First-principles data

monoclinic ordered Ta0.5Nb0.5P (Pc), +3% biaxial strain in the (001) plane; DFT-PBEsol; volume per atom 16.0 Å³ per atom
VNiSi (P-62m); DFT-PBE (remark: not the ground state); ρ_calc 6.194 g/cc; ⟨dNN⟩ 2.361 Å; unit cell dimension a 5.969 Å; c lattice constant 3.590 Å; ⟨d⟩ from the Ni site to its 4 NNs 2.307 Å
rhombohedral ordered PbZnSe0.5Te1.5 (R3m); DFT-PBEsol; hole effective mass mh* harmonically averaged over directions 0.543 mₑ
trigonal VWSe3Te (P3m1); rev-vdW-DF2; volume per atom 21.4 Å³ per atom
NbVO5 (Cm); RPBE; computed minimum direct band gap 2.104 eV
Pb2ZrSnO6 (P4mm), -2.4% uniaxial strain along [001]; DFT-PBEsol; electron effective mass m* 0.33 mₑ
monoclinic ZnSnS2 (Cm); PBE+D3(BJ); unit cell dimension a 11.03 Å; unit cell dimension b 3.852 Å; c lattice constant 4.221 Å; ρ_calc 4.895 g/cc; ⟨dNN⟩ 2.408 Å; interaxial angle β in the conventional cell 110.1 °
monoclinic Ti2Si2N4SO (Cm), -1% biaxial strain in the (001) plane; DFT-PBE; unit cell dimension a 5.283 Å; unit cell dimension b 9.757 Å; c lattice constant 5.199 Å; ρ_calc 3.216 g/cc; ⟨dNN⟩ 1.790 Å; min. Ti–1NN distance 1.863 Å
trigonal Pb3SnC2Ge2 (P3m1); PW91; density of states within about 0.2 eV of the Fermi energy 0.242 states/eV per atom
tetragonal HfSiO4 (I-4m2); DFT (LDA); unit cell dimension a 3.682 Å; c lattice constant 9.739 Å; ρ_calc 6.805 g/cc; ⟨dNN⟩ 1.818 Å; min. Si–1NN distance 1.736 Å; longest Si bond length in the first coordination shell 1.864 Å; vs measured: HfSiO4 (zircon type (hafnon), I41/amd): density 6.95 g/cm³ (synthetic)
orthorhombic ordered Ba0.5Ca0.5ZrO3 (Cmmm); SevenNet-0 (machine-learned potential); volume per atom 14.6 Å³ per atom
AgSn2Sb2 (P-3m1), at 2 GPa; PET-OMAD-S (machine-learned potential); volume per atom 23.6 Å³ per atom
orthorhombic TaGaSe4 (Cmmm); PET-OMat-S (machine-learned potential); heat of formation -0.46 eV atom⁻¹
orthorhombic SnZnO2 (Imma); rev-vdW-DF2; heat of formation -1.29 eV atom⁻¹
rock-salt PbTe (Fm-3m); PET-OMat-S (machine-learned potential); volume per atom 35.5 Å³ per atom; vs measured: volume 33.61 Å³/atom (298 K, diffraction)
rhombohedral Hf2Si4C5 (R-3m), on the lattice of Ta2Si4C5; rVV10; ⟨dNN⟩ 1.985 Å; ⟨d⟩ from the Hf site to its 3 NNs 2.215 Å
rhombohedral SnPb4Se4Te (R3m); GFN1-xTB (tight binding); volume per atom 25.9 Å³ per atom
triclinic Te2Se7 (P1); SCAN (remark: doubtful: it includes the strain energy of another functional's geometry); heat of formation 0.03 eV atom⁻¹
GaB4N5 (R3m), +1% biaxial strain in the (10-10) plane; r2SCAN+rVV10; hole effective mass mh* harmonically averaged over directions 0.885 mₑ
orthorhombic ordered PdGe0.5Si0.5 (Pmc2_1), +1% uniaxial strain along [001]; DFT-PBEsol; volume per atom 15.2 Å³ per atom
tetragonal WSi2, -1% biaxial strain in the (100) plane; DFT-PBEsol; lowest optical phonon frequency at Γ (imaginary shown as negative) 269.0 cm-1
tetragonal NiCo2Ru3 (P4/mmm); SevenNet-l3i5 (machine-learned potential); volume per atom 12.1 Å³ per atom
monoclinic Cd3Mn3O8 (C2/m), +0.75% uniaxial strain along [010]; DFT-PBEsol; computed band gap 0.00 eV
trigonal CaMg2PBi (P3m1); PET-OMAD-S (machine-learned potential); heat of formation -0.72 eV atom⁻¹
orthorhombic InCuPI (I2_12_12_1), +4.5% shear strain between [010] and [001]; DFT-PBE (remark: doubtful: the gap is so narrow that the bands may be inverted); electron effective mass m* 0.06 mₑ
CuPt-ordered Ga0.5Al0.5As; GFN1-xTB (tight binding); shear modulus (VRH average) 28.98 GPa; Young's modulus (Voigt–Reuss–Hill average) 75.11 GPa; Poisson's ratio (Hill) 0.296; Vickers hardness predicted by an empirical model 4.376 GPa; polycrystalline longitudinal sound velocity 4.722 km s⁻¹; speed of sound (shear waves, polycrystal) 2.542 km s⁻¹
CuPt-ordered InP0.5As0.5, at 1 GPa; DFT-PBE; volume per atom 27.5 Å³ per atom
rhombohedral Pb2Ni3S2 (R-3m), -1% biaxial strain in the (0001) plane; DFT (r2SCAN); strain energy 1.357 meV/atom; average in-plane stress (σxx + σyy)/2 (tensile > 0) -1.116 GPa
CsCl-type NiTi, at 9 GPa; DFT (LDA); volume per atom 12.1 Å³ per atom; vs measured: NiTi (P21/m) at ambient pressure: volume 13.70 Å³/atom (diffraction)
cuprite Cu2O, +2.25% shear strain between [001] and [110]; revPBE; lowest optical phonon frequency at Γ (imaginary shown as negative) 45.89 cm-1
monoclinic ordered Ta0.25Nb0.75P (C2), +0.75% uniaxial strain along [100]; DFT-PBEsol; strain energy 1.041 meV/atom; uniaxial tensile stress (negative in compression) 3.022 GPa
trigonal InAgBr2 (P-3m1), +4.5% biaxial strain in the (0001) plane; DFT-PBE; (0001) out-of-plane strain -4.944 %